| Compound | Space group | System | Theory | Remark | Result | measured |
|---|---|---|---|---|---|---|
| C5H5Cl3GaN | P21/c | - | rVV10 | - | volume 14.5 Å³/atom | volume = 14.96 Å³/atom (123 K, diffraction) |
| CsCd₄Bi₃ | #123 | uniaxially strained by +1.2% along [110] | AM05 | - | volume 33.5 Å³/atom | - |
| Fe4CoPd3 | P4/mmm | - | MS1 | - | net magnetic moment 1.90 μB/atom | - |
| W₂MoSe₃STe₂ | #1 | P1 ordered phase, 46% dissimilar pairs | GW (G0W0@r2SCAN) | - | theoretical band gap 1.28 eV | - |
| Au2GeS3 | Imm2 | - | r2SCAN meta-GGA | - | reflectance at 589 nm 27.35 %; refractive index at 589 nm 2.766; extinction coefficient at 589 nm 1.023; refractive index at 193 nm 2.240; extinction coefficient at 193 nm 1.484 | - |
| ordered In₀.₂₅Al₀.₇₅As₀.₇₅P₀.₂₅ | #38 | - | r2SCAN meta-GGA | - | formation energy -0.56 eV/atom | - |
| NbMo | #12 | - | HSEsol | - | lowest optical phonon at the zone centre (negative if imaginary) 190.9 cm⁻¹ | - |
| MoW₆Al | #166 | - | PET-OMat-S (machine-learned potential) | without LO-TO splitting | highest zone-center phonon frequency 307 cm-1 | - |
| carbon disulphide (CS₂) | #136 | at 0.5 gigapascals | PET-OMAD-S+D3(BJ) (machine-learned potential) | - | shear modulus (Hill average) 4.14 GPa; Young's modulus (Hill average) 10.92 GPa; elastic constant C11 11.49 GPa; elastic constant C12 8.01 GPa; elastic constant C13 9.10 GPa; elastic constant C33 18.98 GPa | - |
| CsCrAs₂S₇ | #5 | - | DFT (PBEsol) | not the ground state; without LO-TO splitting | highest zone-center phonon frequency 427 cm-1 | - |
| KCrF₂Cl₂ | #123 | - | DFT (PBEsol) | not the ground state | volume 19.4 Å³/atom | - |
| face-centered cubic metallic rhodium | - | - | WC | - | density of states within about 0.2 eV of the Fermi level 1.269 states/eV per atom; mean Fermi velocity 6.227 10⁵ m/s | - |
| Ti₃In₂ | #166 | - | PET-OMat-S (machine-learned potential) | without LO-TO splitting | highest zone-center phonon frequency 230 cm-1 | - |
| YMnCuAs₂ | #119 | with the lattice vectors of YMnCuP₂ | DFT (PBEsol) | - | theoretical band gap 0.00 eV | - |
| CuSiS₂Se | #12 | under biaxial strain of +2.4% in the (001) plane | rev-vdW-DF2 | - | volume 21.2 Å³/atom | - |
| Mn₄Co₃Ni | #139 | - | RPA@PBEsol | doubtful: it includes the strain energy of another functional's geometry | formation energy -0.08 eV/atom | - |